formula & symmetry & case & measured & method & remark & result \\
\hline
VTlCs2Se4 & I-42m & - & - & MACE-MPA-0 (machine-learned potential) & - & V/N 37.0 Å3/atom \\
ordered Hf0.5Zr0.5SeTe & Cm & biaxially strained by +1.5% in the (100) plane & - & r2SCAN+D3(BJ)-ATM & - & V/N 29.1 Å3/atom \\
ordered Ba0.75Sr0.25 & P-6m2 & - & - & vdW-DF3-opt1 & - & mean density of states in a window of roughly ±0.2 eV centred on EF 1.480 states/eV per atom \\
PtSnTiS6 & R3 & under 8 GPa pressure & - & r2SCAN+D3(BJ) & doubtful & min. optical phonon freq. at Γ (imag. as negative) -68.89 cm^-1 \\
9R-BaRuO3 & R-3m & - & volume 13.78 Å³/atom (diffraction) & PET-OMat-S (machine-learned potential) & - & V/N 14.2 Å3/atom \\
Fe2CoNiPd4P4 & I-42m & - & - & MACE-MPA-0 (machine-learned potential) & - & min. optical phonon freq. at Γ (imag. as negative) 65.96 cm^-1 \\
Al2Ga2In3Sb7 & I-4m2 & - & - & HSE & without LO-TO splitting & highest Γ-point phonon frequency 327 cm^-1 \\
Sn2Mg2Sr & I4/mmm & -1.2% uniaxial deformation along [110] & - & HSE & - & calculated band-gap energy 0.00 eV \\